Computed values

compound, space group, expt., method, remark, incompressibility [GPa]
ScNbSn4 intermetallic, "F222, No. 22", -, PET-OMAD-S (machine-learned potential), -, 91
ordered Cd0.5Hg0.5S0.5Te0.5, "P3m1, No. 156", -, PBE+D3(BJ), -, 45
ordered Hg0.5Zn0.5S, "P3m1, No. 156", -, PBEsol, -, 67
Ga4PAs2Sb, Amm2, -, PBE, -, 58
PtNiAl3 intermetallic, "P3m1, No. 156", -, SevenNet-0 (machine-learned potential), -, 137
Al6Co2CuNiRh2, "Pmm2, No. 25", -, MACE-MPA-0 (machine-learned potential), -, 180
titanium niobium tungsten nitride TiNbWN3, "P3m1, No. 156", -, SevenNet-0 (machine-learned potential), -, 298
Ti3WSi8, Cm, -, PET-OMat-S (machine-learned potential), -, 141
rock-salt LaN, Fm-3m, "bulk modulus = 135.5 GPa (powder, high-pressure XRD)", PBEsol, -, 129
LaMnPb2 intermetallic, "I4/mmm, No. 139", -, PET-OMat-S (machine-learned potential), not the ground state, 47
manganese titanium tin oxide Mn2TiSnO6, "R3, No. 146", -, rigid-ion Morse (force field), -, 173
TiNiCuLi intermetallic, "P4mm, No. 99", -, MACE-MPA-0 (machine-learned potential), doubtful: it relaxed to a cell whose proportions differ from the given one's by over 8%, 50
ordered YIn0.5Al0.5N2, "P3m1, No. 156", -, PET-OMat-S (machine-learned potential), -, 117
Co3Pd, P-6m2, -, EAM (force field), -, 178
Ag, Fm-3m, "bulk modulus = 104 GPa (single crystal, 300 K, ultrasonic pulse-echo)", vdW-DF-C09, -, 113
tin sulfide SnS, "P63/mmc, No. 194", SnS (Pnma): bulk modulus = 36.6 GPa (synchrotron powder XRD under pressure), vdW-DF2, -, 43
BN, Fm-3m, BN (4-coordinate): bulk modulus = 369 GPa, rev-vdW-DF2, -, 383
Ga3AgSn intermetallic, "R3m, No. 160", -, PET-OMat-S (machine-learned potential), doubtful: it relaxed to a cell whose proportions differ from the given one's by over 8%, 49
GeHfO4, "Pmn21, No. 31", GeHfO4 (I41/a): bulk modulus = 242 GPa, MACE-MPA-0+D3(BJ) (machine-learned potential), -, 205
C3Si2Zr5, "R-3m, No. 166", -, PET-OMat-S (machine-learned potential), -, 154
CsMoO8WY, "P3m1, No. 156", -, CHGNet 0.3.0 (machine-learned potential), -, 14
CSi, "Imm2, No. 44", "CSi (3C, F-43m): bulk modulus = 227 GPa (Raman)", SevenNet-0 (machine-learned potential), -, 148
cadmium mercury telluride CdHg5Te6, "C2, No. 5", -, PET-OMat-S (machine-learned potential), -, 14
α-Ta, -, bulk modulus = 200 GPa (bcc), LDA, -, 223